Simulation summary

According to DFT-r2SCAN, Al6Pt5Y3 (Immm, orthorhombic) has a density ρ of 9.04 g/cc, a decomposition energy ΔEd (compound minus competing phases) of 106 meV per atom, a cohesive energy of 5.53 eV per atom and a DOS at the Fermi level of 0.40 per eV per atom.

At the DFT-HSE06 level, LiNaGeO3 (C2/m, monoclinic) shows a mean atomic volume of 9.4 Å^3/atom.

According to DFT-r2SCAN, AlLaH6 (R-3m, rhombohedral) has a magnetic moment of 0.00 μB per atom.

According to DFT-r2SCAN, Zn4TiZrHf3 (I4mm, tetragonal) (NSP calculation) has an incompressibility of 121 GPa.

At the DFT-r2SCAN level, VNaN2 (R-3m, rhombohedral) shows a modulus of elasticity in shear of 112.4 GPa and a Young's modulus of 273 GPa.

At the r2SCAN+rVV10 level, MnBaSb2 (I4/mmm, tetragonal) shows a mean atomic volume of 30.4 Å^3/atom. In experiments on it, the volume is 31.22 Å³/atom (diffraction).

According to DFT-HSE06, Sc2C (P63mc) has a computed E_gap of 0.00 eV.

At the DFT-r2SCAN level, Be11Cu6Zr2 (R-3m, rhombohedral) shows a density ρ of 5.51 g/cc, a decomposition energy ΔEd (compound minus competing phases) of 4 meV per atom, a cohesive energy of 4.24 eV per atom and a DOS at the Fermi level of 0.29 per eV per atom.